rev-vdW-DF2 gives ScGe2SbTe5 (P3m1, #156) a cell volume per atom of 29.2 Å^3/atom.
GGA-PBEsol gives PbZrO2Se (P4/mmm, #123) a cell volume per atom of 18.5 Å^3/atom.
GGA-PBEsol predicts that RuCoNiAl6 (P-3m1, #164) (P-3m1 site ordering, fraction of unlike pairs = 33%) has a cell volume per atom of 15.3 Å^3/atom.
SevenNet-0 (machine-learned potential) gives NbSiO4 (Cmmm, #65) (6 GPa) a cell volume per atom of 9.7 Å^3/atom.
GGA-PBEsol predicts that BaPdCdCu (F-43m, #216) has a cell volume per atom of 22.3 Å^3/atom.
EAM (force field) gives FePtNi6 (P4/mmm, #123) (under uniaxial strain of +3% in the [110] direction) a cell volume per atom of 11.3 Å^3/atom.
rev-vdW-DF2 predicts that ZrSnS3Se (P3m1, #156) (+0.75% isotropic strain within the (0001) plane) has a cell volume per atom of 23.9 Å^3/atom.
MACE-MPA-0+D3(BJ) (machine-learned potential) gives K4PtNiH4 (P4/mmm, #123) (under uniaxial strain of -2% in the [110] direction) a cell volume per atom of 19.4 Å^3/atom.
In the lab, unstrained WS2 (P63/mmc) shows a volume of 17.68 Å³/atom (diffraction). PBE+D3(BJ) predicts that WS2 (P63/mmc, #194) (-0.5% isotropic strain within the (0001) plane) has a cell volume per atom of 17.3 Å^3/atom.
GGA-PBEsol predicts that VRuSi (F-43m, #216) has a cell volume per atom of 15.2 Å^3/atom.
MACE-MPA-0 (machine-learned potential) predicts that Pb4GeSeTe4 (R3m, #160) has a cell volume per atom of 32.9 Å^3/atom.
GGA-PBE predicts that Li2TaNbS6 (R3, #146) (+2% isotropic strain within the (0001) plane) has a cell volume per atom of 20.0 Å^3/atom.
GGA-PBEsol predicts that Ti3GeO8 (P2, #3) has a cell volume per atom of 9.9 Å^3/atom.
r2SCAN+D3(BJ) predicts that TaNb2ReS8 (P2/m, #10) has a cell volume per atom of 19.1 Å^3/atom.
In the lab, Mo2N (I41/amd) shows a volume of 11.76 Å³/atom (diffraction). DFT-LDA predicts that Mo2N (R-3m, #166) has a cell volume per atom of 11.6 Å^3/atom.
GGA-PBE gives NbMoN2 (P-6m2, #187) a cell volume per atom of 10.5 Å^3/atom.